DFT results

V2Ti2O7 (C2/m) by r²SCAN+D3(BJ)-ATM → largest spin moment on one atom 1.628 μB
MnCr2O8, atomically thin sheet by r2SCAN meta-GGA → largest spin moment on one atom 2.520 μB
In15FeSe16 (P3m1) by r²SCAN+rVV10 → largest spin moment on one atom 3.642 μB
FeCoNi3 (I4mm), (100) surface, d_slab = 4.9 Å by HSE06 hybrid DFT → largest spin moment on one atom 3.336 μB
LaY5Ir2O14 (C2/m) by HISS → largest spin moment on one atom 1.182 μB
gadolinium niobate (C2/c) by HSE06 hybrid DFT → largest spin moment on one atom 6.940 μB
Mn2CoO6 (P-31m) by HSE03 (remark: doubtful) → largest spin moment on one atom 2.997 μB
Li2CoSnS4 (Pc) by r2SCAN meta-GGA → largest spin moment on one atom 2.418 μB
InNiO3 (R3c), Cd substituting for Ni, 1 in 8 by r2SCAN meta-GGA → largest spin moment on one atom 1.410 μB
Zr3Co2Au (P4/mmm) by DFT-LDA → largest spin moment on one atom 0.000 μB
Li3SbNi2O6 (C2/m) by r2SCAN meta-GGA → largest spin moment on one atom 1.660 μB [observed: ordered moment = 1.62 μB (for Ni, at a low temperature, by neutron diffraction, on a powder)]
ZnIn2VO6 (P1) by r²SCAN+D3(BJ)-ATM → largest spin moment on one atom 0.817 μB
CdCl2-type cobalt chloride, atomically thin sheet, 2-layer by r²SCAN+rVV10 → largest spin moment on one atom 2.625 μB
MoGaO4 (I41md), (110) surface, 6.9 Å film by r2SCAN meta-GGA → largest spin moment on one atom 0.898 μB
Eu2PBr (R-3m), (10-10) surface, d_slab = 6.1 Å by HSEsol → largest spin moment on one atom 6.936 μB
Tl2MnBr2Cl4 (I4/mmm) by r2SCAN meta-GGA → largest spin moment on one atom 3.034 μB, energy of mixing from Tl2MnBr6 and Tl2MnCl6 in the Fm-3m structure 0.762 meV/atom
Mo3VS6Se2 (P-6m2) by optB88-vdW+U → largest spin moment on one atom 1.168 μB
Y3CoAlS7 (P63) by r2SCAN meta-GGA → largest spin moment on one atom 1.058 μB
EuHBr (P4/nmm) by r2SCAN meta-GGA → largest spin moment on one atom 6.816 μB
Na2IrO4 (C2/m), (001) surface, 5.2 Å film by HSE06 hybrid DFT → largest spin moment on one atom 0.508 μB
Mn2IrGa (P4/mmm) by BEEF-vdW (remark: not the ground state) → largest spin moment on one atom 2.475 μB
CoCu7 (P2_1/m), (010) surface, d_slab = 5.0 Å by HSE06 hybrid DFT (remark: doubtful: the result may have an error that comes from the set-up or the analysis) → largest spin moment on one atom 2.005 μB
D019 Co3Pt, (0001) surface, d_slab = 8.2 Å by r2SCAN meta-GGA → largest spin moment on one atom 2.097 μB
GdCoB2 (Cc) by DFT (PBEsol) → largest spin moment on one atom 6.945 μB